crystal & symmetry & case & functional & result & lab value \\
\hline
Ta2O5 & - & thin (010)-oriented layer, slab thickness of about 13 Å & GGA-PBEsol & a 3.845 angstrom; cell parameter along the b axis 3.863 angstrom; avg. NN distance rNN 1.929 angstrom; vertical distance between the top and bottom atoms 11.02 angstrom & - \\
SiGe & Pm & Sb substituting for Ge (site 4 of 6), 16.7% Sb & GGA-PBE & a 6.934 angstrom; cell parameter along the b axis 4.034 angstrom; cell parameter along the c axis 9.855 angstrom; average of the 4 shortest interatomic distances from the doping site 2.638 angstrom; ΔV_atom/V_atom 4.641 % & - \\
InGaSSe & P3m1 & As substituting for S (next to 3 In), 1 in 8 & PBE+D3(BJ) & a 3.846 angstrom; cell parameter along the c axis 15.90 angstrom; average of the 3 shortest interatomic distances from the doping site 2.572 angstrom; ΔV_atom/V_atom -0.102 % & - \\
NbHfS4 & P-3m1, No. 164 & - & PBE+D3(BJ) & a 3.470 angstrom; cell parameter along the c axis 11.48 angstrom & - \\
B2 AlRu & Pm-3m & Sc substituting for Al, 6.25% Sc & GGA-PBEsol & a 2.990 angstrom; average of the 8 shortest interatomic distances from the doping site 2.654 angstrom; ΔV_atom/V_atom 1.380 % & - \\
Ni3Al5 & C2/m & - & GGA-PBEsol & a 9.319 angstrom; cell parameter along the b axis 5.416 angstrom; cell parameter along the c axis 4.399 angstrom; interaxial angle β in the conventional cell 111.4 degrees & - \\
hexagonal NbSi2 & - & As-for-Si substitution, 5.56% As doping & GGA-PBE & a 4.821 angstrom; cell parameter along the c axis 6.625 angstrom; average of the 14 shortest interatomic distances from the doping site 2.895 angstrom; ΔV_atom/V_atom 0.567 % & - \\
chalcopyrite GaCuSe2 & I-42d, No. 122 & - & GGA-PBE & a 5.692 angstrom; cell parameter along the c axis 11.27 angstrom & a = 5.618 Å \\